- 2H delafossite AgAlO2, -1% (0001) biaxial strain: LDA (VWN) calculated band gap 1.48 eV [experiment: unstrained AgAlO2 (Pna21): band gap = 2.8 eV (powder)]